DFT results

CuPt-ordered Ga0.5Al0.5As by HSE12s → theoretical minimum vertical band gap 1.844 eV
K3NaMoWO8 (P3m1), +1% uniaxial strain along [11-20], other dimensions held by SCAN0 (remark: doubtful: the cells may differ in a second way, such as a distortion that only some of them made, so their differences needn't come from the stated change) → theoretical minimum vertical band gap 7.400 eV
niobium osmium antimonide (NbOsSb) (F-43m, cubic) by HSE12 → theoretical minimum vertical band gap 2.518 eV, G_VRH 91.12 GPa, Hill-averaged Young's modulus 239.5 GPa, c11 336.0 GPa, c12 154.8 GPa, c44 91.45 GPa
double perovskite Ba2CdWO6 (Fm-3m, cubic) by GW (G0W0@PBEsol) → theoretical minimum vertical band gap 4.788 eV
Ca2AsCl (P4/mmm, tetragonal) by vdW-DF2 → theoretical minimum vertical band gap 0.189 eV
CaZnBr2 (R-3m) by LDA → theoretical minimum vertical band gap 2.725 eV
InAl4Sb4As (Cm, monoclinic) by TPSSh → theoretical minimum vertical band gap 1.565 eV
SrNbNO2 (I4cm, tetragonal), -1% uniaxial strain along [110] by LDA → theoretical minimum vertical band gap 1.523 eV; vs experiment: unstrained SrNbNO2 (perovskite, I4/mcm): band gap 1.8 eV (powder, UV-vis diffuse reflectance spectroscopy)
BaMgSbH (P3m1) by HSE06 → theoretical minimum vertical band gap 2.715 eV
magnesium cadmium zinc oxide (Mg2CdZnO4) (Cm, monoclinic) by HISS → theoretical minimum vertical band gap 3.825 eV
francium lutetium selenide (FrLuSe2) (R-3m, rhombohedral), +1.6% biaxial strain in the (10-10) plane, other dimensions held by HSE06 → theoretical minimum vertical band gap 2.567 eV
SiS2 (Pnnm) by HSE06 → theoretical minimum vertical band gap 2.000 eV
SrCaMgPAs (Cmc21), at 0.5 GPa by r2SCAN+rVV10 → theoretical minimum vertical band gap 1.690 eV
barium metastannate (BaSnO3) (R-3c, rhombohedral) by HSE06 → theoretical minimum vertical band gap 2.631 eV; vs experiment: BaSnO3 (cubic perovskite, Pm-3m): smallest direct gap 3.57 eV (single crystal, 300 K, STEM-EELS)
zinc-blende CdTe (F-43m), at 2 GPa by HSE06 → theoretical minimum vertical band gap 1.684 eV; vs experiment: CdTe (zincblende, F-43m) at ambient pressure: band gap 1.49 eV (298 K, direct)
h-MgO (P63/mmc), -0.75% biaxial strain in the (11-20) plane by HSE06 → theoretical minimum vertical band gap 5.099 eV, energy relative to the unstrained structure 0.862 meV atom⁻¹, mean in-plane stress σ∥ (positive = tensile) -1.522 GPa; vs experiment: unstrained MgO (Fm-3m): band gap 7.8 eV (direct)
BiSbV2O8 (P2, monoclinic), +4.5% biaxial strain in the (100) plane, other dimensions held by r2SCAN → theoretical minimum vertical band gap 2.782 eV
YTaN2O (Pmc21), on the lattice of LaTaN2O by r2SCAN → theoretical minimum vertical band gap 2.236 eV; vs experiment: unstrained YTaN2O (alloy, Pnma): band gap 2.1 eV (diffuse reflectance)
Cs2MgH4 (I4/mmm), +2.4% biaxial strain in the (100) plane by HISS → theoretical minimum vertical band gap 4.597 eV
monoclinic HfO2 (P21/c), +2% uniaxial strain along [001] by evGW0@PBEsol → theoretical minimum vertical band gap 6.112 eV; vs experiment: unstrained HfO2 (monoclinic, P21/c): smallest direct gap 5.61 eV (powder, 300 K, diffuse reflectance)
YInSe2 (R-3m) by PBEsol → theoretical minimum vertical band gap 1.295 eV
CaYSbS (R3m, rhombohedral) by HSE06 (remark: doubtful) → theoretical minimum vertical band gap 1.210 eV
C2Cl4S2 (P21/c, monoclinic) by evGW0@PBEsol → theoretical minimum vertical band gap 5.605 eV
ordered AgCl0.75Br0.25 (I-42m, tetragonal), +1.5% uniaxial strain along [001], other dimensions held by HSE06 → theoretical minimum vertical band gap 2.651 eV
WSSe (P-3m1, trigonal), -2.4% biaxial strain in the (0001) plane, other dimensions held by GFN1-xTB (tight binding) → theoretical minimum vertical band gap 2.264 eV; vs experiment: WSSe (alloy, P63/mmc): optical gap 1.77 eV (1 layer, micro-photoluminescence peak)
ordered MgS0.8Te0.2 (I-4m2, tetragonal), +1% biaxial strain in the (001) plane by HSE06 → theoretical minimum vertical band gap 2.919 eV
InGeSbS (P3m1, trigonal) by HSE06+D3(BJ) (remark: doubtful: the cell may not be fully relaxed) → theoretical minimum vertical band gap 0.681 eV, harmonic mean of the directional hole effective masses 0.191 m_e
AgHg2ScSe3S (Cm, monoclinic) by GW (G0W0@r2SCAN) → theoretical minimum vertical band gap 1.605 eV
intermetallic LiVCoAl (F-43m, cubic), +2.4% biaxial strain in the (001) plane by TASK → theoretical minimum vertical band gap 1.063 eV
thallic phosphate (TlPO4) (I-4, tetragonal) by B1WC → theoretical minimum vertical band gap 4.374 eV
Sc2InAlN4 (R-3m) by HSE06 → theoretical minimum vertical band gap 3.352 eV
LaRhH6 (R-3m) by DD-RSH-CAM → theoretical minimum vertical band gap 3.351 eV